DFT results

| formula | symmetry | case | theory | result | experimental value |
|---|---|---|---|---|---|
| GeMgO3 | I4/mcm | 5 GPa | DFT-PBE | me* 0.31 m_0 | - |
| NbO4Ti | Cmmm | strained +3.38% in shear between [010] and [001] | PET-MAD-S 1.6 (machine-learned potential) | elastic strain energy 4.185 meV per atom; shear stress σs 3.638 GPa | - |
| NaAgH2O2 | P21212 | - | DFT-PBEsol | lattice constant a 6.394 Å; unit-cell edge length b 6.780 Å; cell length c 2.948 Å; crystallographic density Dx 4.284 g cm⁻³; nearest-neighbor distance averaged over all atoms 1.390 Å; shortest bond length from Na to its first coordination sphere 2.298 Å | - |
| WTiO4 | Cmmm | +3% uniaxial strain along [100] | DFT-PBE | average DOS within approximately ±0.2 eV of the Fermi level 0.643 states/eV per atom; elastic strain energy 14.19 meV per atom; axial stress under uniaxial loading (tensile positive) 13.66 GPa | - |
| LaLuAl2O6 | R32 | - | SevenNet-l3i5 (machine-learned potential) | cell volume per atom 11 Å³ per atom | - |
| Al5Mo3Ru3 | Cm | (001) in-plane biaxial strain of -2.4% | DFT-PBEsol | lattice constant a 8.588 Å; unit-cell edge length b 3.772 Å; cell length c 9.992 Å; crystallographic density Dx 7.735 g cm⁻³; nearest-neighbor distance averaged over all atoms 2.586 Å; shortest bond length from Ru to its first coordination sphere 2.475 Å | - |
| L21 MgNi2Sn | - | - | SevenNet-l3i5 (machine-learned potential) | cell volume per atom 15 Å³ per atom | volume 14.17 Å³/atom (diffraction) |
| Cs2PdI2F4 | C2/m | +1% uniaxial strain along [010] | DFT-PBE | cell volume per atom 32 Å³ per atom | - |